First-principles data

Compound  Space group  Case  Theory  Remark  Result  expt.
ZnSnSiO₅  C2/c, #15  -  SevenNet-0 (machine-learned potential)  -  maximum zone-centre phonon frequency ω_max of the modelled cell 930.0 1/cm  -
In₂AlNP₂  Imm2, #44  (1 0 0)-oriented surface, 9.4 Å film  PBEsol  -  electron affinity χ 4.3 eV  -
ordered SnSi₂.₅Ge₀.₅C₃  R3m, #160  -  optB86b-vdW  -  electronic density of states near the Fermi level (within about 0.4 eV) 0.097 states/eV per atom  -
In4GeS3  Pmmn  (001) surface, 8.5 Å film  optPBE-vdW  -  electronic density of states near the Fermi level (within about 0.2 eV) 0.182 states/eV per atom  -
Fr₂CuF₅  P4/mmm, #123  -  PBEsol  doubtful  Voigt–Reuss–Hill shear modulus 10.63 GPa; Hill-averaged Young's modulus 27.77 GPa; C11 40.00 GPa; C12 6.82 GPa; C13 21.50 GPa; C33 40.20 GPa  -
ordered Hg₀.₄Zn₀.₆Se₀.₆Te₀.₄  Cm, #8  -  PET-OMAD-S (machine-learned potential)  -  formation energy from the elements -0.4 eV per atom  -
La₆SbBi₅  C2/m, #12  -  r²SCAN  -  electronic density of states near the Fermi level (within about 0.4 eV) 0.130 states/eV per atom  -
TiTa₃Mo₄  P4/mmm, #123  neutral tantalum vacancy (site 1 of 3), 32-atom cell, from the pure elements  r²SCAN  -  ΔEf 4.3 eV  -
Zr2Al2Si2C5  R-3m  neutral Al vacancy, 33-atom cell, from the pure elements  r²SCAN  -  ΔEf 4.1 eV  -
ordered In₀.₄Ga₀.₂Al₀.₄As  Imm2, #44  (0 1 0)-oriented surface, 8.3 Å film  LDA  -  electron affinity χ 4.1 eV  -
Tl2ZrBr6  C2/m  Pb substituting for Tl, 1 in 8  MS1  doubtful: it includes the strain energy of another functional's geometry  substitution energy E_sub 1.5 eV  -
PtIn₅  I4/mcm, #140  (1 1 0)-oriented surface, 7.0 Å film  HISS  doubtful: it includes the strain energy of another functional's geometry  E_surf 0.6 J/m^2  -
Sr₂Sc₄S₅O₃  Amm2, #38  -  r²SCAN  -  volume 18 Å3/atom  -
ordered Ga₁.₅Al₀.₅NSb  P1, #1  -  HISS  -  electronic density of states near the Fermi level (within about 0.4 eV) 0.115 states/eV per atom  -
Li3CeBi2  P-3m1  -  MACE-MPA-0 (machine-learned potential)  -  volume 24 Å3/atom  volume = 23.63 Å³/atom (200 K, diffraction)
Mg₂Zn₂Al  -  film with its surfaces parallel to the (100) planes, about 13 Å thick (on the ordered crystal's own axes)  PBEsol  -  electronic density of states near the Fermi level (within about 0.2 eV) 0.437 states/eV per atom  -
ZrS₃  P2₁/m, #11  cobalt atom occupying a sulfur lattice site (site 1 of 3), 1 in 24  HSE06  doubtful: it includes the strain energy of another functional's geometry  substitution energy E_sub 1.3 eV  -
CrTiHfN₃  P3m1, #156  (112̄0)-oriented surface, 6.1 Å film  PBEsol  not the ground state  mean nearest-neighbor separation 1.992 Å; slab thickness between the outermost nuclei 4.634 Å; min. internuclear distance 1.922 Å  -
La₂Pd₆B  P3̄m1, #164  neutral palladium-on-lanthanum antisite defect, 27-atom cell, from the pure elements  PBEsol  -  ΔEf 2.8 eV  -
Sc2TeSe  P-6m2  (11-20) surface, 9.7 Å film  HSE06  -  WF 3.2 eV  -
TeO3  -  Cl substituting for O in a sheet, 1 in 24  HSE06  doubtful: it includes the strain energy of another functional's geometry  substitution energy E_sub 2.4 eV  -
thortveitite-type Sc2Ge2O7  C2/m  (110) surface, 10.3 Å film  rigid-ion Morse (force field)  -  E_surf 1.1 J/m^2  -
CuAlTiS4  Imma  neutral Ti interstitial, 28-atom cell  HSE06  -  electronic density of states near the Fermi level (within about 0.4 eV) 0.272 states/eV per atom  -
Ag₂Cu₅Al₅  P3m1, #156  -  PBEsol  -  compression modulus 117 GPa  -
La2HfO5  C2/c  neutral Hf interstitial, 48-atom cell  CAM-B3LYP  doubtful: differences from other cells or methods may come from unequal k-meshes, smearings or other settings  largest on-site spin moment 0.478 μ_B  -
monoclinic EuI₂  -  -  HISS  -  computed largest gap near EF 3.914 eV; computed gap between the highest occupied and lowest unoccupied levels 3.914 eV; largest on-site spin moment 6.982 μ_B  -
La₄N₂O₃  C2/m, #12  -  r²SCAN  -  formation energy from the elements -2.7 eV per atom  -
rock-salt SrO  Fm-3m  -  SevenNet-0 (machine-learned potential)  -  volume 18 Å3/atom  volume = 17.18 Å³/atom (diffraction)
Zr₃NbAl₂C₂  P3m1, #156  (112̄0)-oriented surface, 6.5 Å film  r²SCAN  -  E_surf 2.1 J/m^2  -
ScSbSe3  P21/m  -  vdW-DF-C09  doubtful: it includes the strain energy of another functional's geometry  formation energy from the elements -1.0 eV per atom  -
LaTeO4F  C2/m  (110) surface, 11.8 Å film  r²SCAN  -  E_surf 0.5 J/m^2  -
ZrFe6P4  P-6m2  neutral Fe-on-P antisite (9-fold site), 33-atom cell, from the pure elements  MS0  doubtful: it includes the strain energy of another functional's geometry  ΔEf 4.1 eV  -